First-principles data

We ran PBE+D3 on Cd2Zn2S3Se (space group P3m1) (+1.2% uniaxial strain parallel to [1-100]) and found that its hole mass (harmonic mean over directions) is 0.382 m_e. We ran r2SCAN meta-GGA on hcp La (space group P6_3/mmc) (+1.6% isotropic strain within the (0001) plane) and found that its lattice constant a is 3.884 Å, its lattice constant c is 5.954 Å, its density is 5.930 g/cm³, its mean distance to the nearest neighbour is 3.727 Å, its shortest distance from La to its first shell of neighbours is 3.727 Å and its longest distance from La to its first shell of neighbours is 3.884 Å. Experimentally, unstrained La (hcp, P63/mmc) has a density of 6.17 g/cm³. When TiSi (space group Cmmm) (-0.8% uniaxial strain parallel to [001]) is calculated with DFT-LDA (remark: without LO-TO splitting), the highest zone-center phonon frequency is 380 cm-1. We ran DFT-LDA on LuNbO2Se2 (space group P-4m2) (external pressure of 2 GPa) and found that its volume is 17.8 Å³/atom. When InAlSe3 (space group R-3c) (external pressure of 6 GPa) is calculated with GGA-PBE, the volume is 21.6 Å³/atom. When SrTiO3 (space group Amm2) is calculated with r2SCAN meta-GGA (remark: doubtful: it includes the strain energy of another functional's geometry), the energy relative to the R3m structure is 0.50 meV/atom. When cubic BaZrO3 (+0.8% uniaxial strain parallel to [111]) is calculated with PET-OMAD-S (machine-learned potential), the volume is 14.7 Å³/atom. When unstrained BaZrO3 (Pm-3m) is measured, the volume is 14.73 Å³/atom (diffraction). When a two-dimensional structure of BiSb3Se2Te4 (strained +0.5% along both in-plane axes) is calculated with HSE06@PBE, the calculated band gap is 1.03 eV. When GaAlO3 (space group Cm) (+3% biaxial strain in the (100) plane) is calculated with PBE0@PBE, the calculated band gap is 5.48 eV. In experiments on GaAlO3 (alloy, R-3c), the band gap is 6.45 eV (film, XPS energy-loss onset). We ran r²SCAN+rVV10 on W3TiSi5 (space group Cm) and found that its density of states within about 0.2 eV of the Fermi level is 0.185 states/eV per atom. When LiRhAl2 (space group Fm-3m) (-1% isotropic strain within the (001) plane) is calculated with PET-OMat-S (machine-learned potential), the energy relative to the unstrained cell is 0.811 meV/atom and the mean in-plane stress, positive in tension is -0.884 GPa. We ran revPBE on WMo7N8 (space group Cm) (external pressure of 3 GPa) and found that its volume is 10.2 Å³/atom.